Simulation summary

Task: estimate the HSEsol result for Mg3Pd4Cd2 (P-3m1).
Answer: volume 16 Å³/atom

Task: estimate the r²SCAN0 result for Na2CdSiSe3Te (Cm) (pressurized to 0.5 GPa).
Answer: calculated band gap 2.8 eV

Q: What does r2SCAN give for PuCl3 (P6_3/m)?
A: The net magnetic moment is 1.2 μB/atom.

Q: What does HSE06 give for TiN (P6_3/mmc) (pressurized to 1.5 GPa)?
A: The volume is 10 Å³/atom.
As measured, TiN (Fm-3m) at ambient pressure has a volume of 9.49 Å³/atom (diffraction).

Task: estimate the BEEF-vdW result for NbNiSi (Imma).
Answer: formation energy -0.6 eV/atom

Task: estimate the r2SCAN result for LaSb2O4Cl (P4/mmm).
Answer: calculated smallest direct gap 1.943 eV

Q: What does r²SCANh give for Ca2AlNbO6 (Fm-3m) (on the lattice of Sr2AlNbO6)?
A: The calculated smallest direct gap is 4.265 eV.

Task: estimate the MS-B86bl result for Lu4ScGa5 (P4/mmm).
Answer: density of states within about 0.2 eV of the Fermi level 0.466 states/eV per atom

Q: What does optB88-vdW give for La2Mo2C3 (C2/m) ((100)-plane biaxial strain: +3%) (remark: doubtful: the average over energy may be far from the value at the Fermi level itself, and can even change the other way)?
A: The density of states within about 0.2 eV of the Fermi level is 0.450 states/eV per atom.

Task: estimate the MACE-MPA-0+D3(BJ) (machine-learned potential) result for Li2MgCdAs2 (P-4m2).
Answer: bulk modulus 59 GPa

Q: What does MVS give for chalcopyrite ZnSnAs2 (+0.8% axial strain in the [110] direction)?
A: The calculated smallest direct gap is 1.446 eV.
Experiment gives unstrained ZnSnAs2 (I-42d) a band gap of 0.7 eV (polycrystal, thermal gap from Arrhenius slope of high-temperature conductivity).

Task: estimate the TM result for VMo5Sn2 (P-4m2).
Answer: calculated band gap 0.0 eV

Task: estimate the PBEsol result for Sr2FeCuP2 (P-6m2) (remark: not the ground state).
Answer: elastic constant C13 43.49 GPa, elastic constant C33 108.1 GPa, elastic constant C44 36.86 GPa, largest spin moment on one atom 1.911 μB, Poisson's ratio (Hill average) 0.263 and longitudinal speed of sound in a polycrystal 5.005 km/s

Q: What does HISS give for ZrFeH (Pmma)?
A: The density of states within about 0.2 eV of the Fermi level is 0.188 states/eV per atom, the spin polarisation near the Fermi level is 60.32 % and the largest spin moment on one atom is 1.888 μB.

Task: estimate the r2SCAN result for YFe4Cu3O12 (Im-3) (spins parallel).
Answer: density of states within about 0.4 eV of the Fermi level 0.206 states/eV per atom, spin polarisation near the Fermi level 30.76 % and largest spin moment on one atom 3.542 μB

Task: estimate the optPBE-vdW result for Hf2MoMn3 (R-3m).
Answer: density of states within about 0.2 eV of the Fermi level 0.852 states/eV per atom, spin polarisation near the Fermi level 26.68 % and largest spin moment on one atom 1.219 μB